DFT results

LiBSiO4 [I-4] / PET-OMAD-S (machine-learned potential) / volume 9.5 Å³ per atom; vs measured: volume = 9.29 Å³/atom (diffraction)